formula & symmetry & theory & remark & result & measured \\
\hline
Sr$_{3}$Fe$_{3}$NbSi$_{2}$O$_{14}$ & P321 & PBEsol+DMFT at 600 K with no U on the anions & - & DMFT absorption onset (α = 5 μm⁻¹) in the insulating state 3.3 eV; optical absorption coefficient α at λ = 633 nm (DMFT) 0.0 per μm; DMFT reflectance at 633 nm 11 %; calculated paramagnetic bandgap E$_{g}$ in the dynamical mean-field theory optics calculation 3.0 eV; solar absorptance α$_{s}$ of the 200 nm insulating film (DMFT) 3 % & - \\
Fe2O(PO4) & C2/c & PBEsol+DMFT at 600 K with no U on the anions & with a gap that is probably too wide & DMFT absorption onset (α = 5 μm⁻¹) in the insulating state 4.2 eV; optical absorption coefficient α at λ = 633 nm (DMFT) 0.0 per μm; DMFT reflectance at 633 nm 8 %; solar absorptance α$_{s}$ of the 200 nm insulating film (DMFT) 1 % & - \\
beta′-LiNiPO$_{4}$ & - & r2SCAN+DMFT at 600 K with no U on the anions & - & DMFT absorption onset (α = 5 μm⁻¹) in the insulating state 6.3 eV; α$_{sol}$ (200 nm film, DMFT) 0.0 %; optical absorption coefficient α at λ = 633 nm (DMFT) 0.0 per μm; DMFT reflectance at 633 nm 7 %; calculated paramagnetic bandgap E$_{g}$ in the dynamical mean-field theory optics calculation 5.1 eV & LiNiPO4 (Pnma): optical gap = 5.1 eV (powder, main absorption edge in diffuse reflectance) \\
Rb$_{3}$Mn$_{2}$Cl$_{7}$ & I4/mmm & r2SCAN+DMFT at 600 K with no U on the anions & - & DMFT absorption onset (α = 5 μm⁻¹) in the insulating state 5.3 eV; α$_{sol}$ (200 nm film, DMFT) 0.0 %; optical absorption coefficient α at λ = 633 nm (DMFT) 0.0 per μm; DMFT reflectance at 633 nm 7 %; calculated paramagnetic bandgap E$_{g}$ in the dynamical mean-field theory optics calculation 3.9 eV & - \\